DFT results

ScNbO4 (scandium niobate) [F-43m] / DFT (PBEsol) / calculated minimum direct band gap: 4.389 eV [experiment: ScNbO4 (monoclinic wolframite-type, P2/c): band gap = 4.8 eV (powder, UV-vis diffuse reflectance)]
BaSnTeO6 [P-6c2], on the lattice of BaGeTeO6 / GW (G0W0 from HSE06) / calculated minimum direct band gap: 6.630 eV
Al2AsSb [Pmn2_1], pressure: 3 GPa / hybrid DFT (HSE06) / calculated minimum direct band gap: 1.380 eV
CaO2 (calcium peroxide) [C2/c], +2% [010] uniaxial strain / r2SCAN+D4 / calculated minimum direct band gap: 3.750 eV
Bi2S6SbSc [P1], +2.4% [001] uniaxial strain / DD-RSH-CAM / calculated minimum direct band gap: 2.581 eV
PtS6SnTi [P3m1] / HSE06+D3(BJ) / calculated minimum direct band gap: 1.018 eV
Al4InN2P3 [R3m], (10-10)-plane biaxial strain: +3%, cell clamped out of plane / HISS+SOC / calculated minimum direct band gap: 0.736 eV / strain energy: 25.91 meV/atom / direction-averaged in-plane stress σip (positive for tension): 7.663 GPa
Ge3N8Si3 [R-3m] / r2SCAN+rVV10 / calculated minimum direct band gap: 3.356 eV
wurtzite boron phosphide / WC / calculated minimum direct band gap: 2.725 eV [experiment: BP (F-43m): smallest direct gap = 4.25 eV (film, photo- and electroreflectance)]
Ca2V2O7 (calcium pyrovanadate) [P-1], biaxially strained by -1% in the (001) plane / hybrid DFT (HSE06) / calculated minimum direct band gap: 4.634 eV [experiment: unstrained Ca2V2O7 (P-1): band gap = 2.67 eV (powder, UV-visible absorption edge)]
BaNa2Se4Si [I-42m] / DFT-LDA / calculated minimum direct band gap: 2.123 eV
SiS2-type beryllium iodide / r2SCAN+rVV10 / calculated minimum direct band gap: 4.459 eV
AlSiCN [P3m1], at 4 GPa / LAK / calculated minimum direct band gap: 5.395 eV
RbAu (rubidium auride) [Fm-3m], in the unit cell of CsAu / ωB97X / calculated minimum direct band gap: 6.432 eV
RbCl2F [P4/mmm], +1% uniaxial strain along [100] / DFT (PBEsol) / calculated minimum direct band gap: 2.317 eV
H (hydrogen) [P6_3/mmc], pressure: 2 GPa / sX-LDA / calculated minimum direct band gap: 8.250 eV [experiment: H2 (solid, P63/mmc) at ambient pressure: optical gap = 11.1 eV (solid hydrogen, absorption edge, approximate)]